Calculated properties

HSE06+D3 predicts that C2 Co1 Lu1 [Amm2] has an a of 3.354 Å, a b-axis length of 4.393 Å and a unit cell dimension c of 5.927 Å. As measured, it has a = 3.421, b = 4.488, c = 5.989 Å (295 K, powder X-ray diffraction, on the paper's own axes). PBE+D3 gives monoclinic CuF₂ an a of 3.386 Å, a b-axis length of 4.584 Å, a unit cell dimension c of 5.346 Å and a beta of 120.07 degrees. Measurements on it find a = 3.294, b = 4.568, c = 5.358 Å (4.2 K, neutron powder diffraction, on the paper's own axes).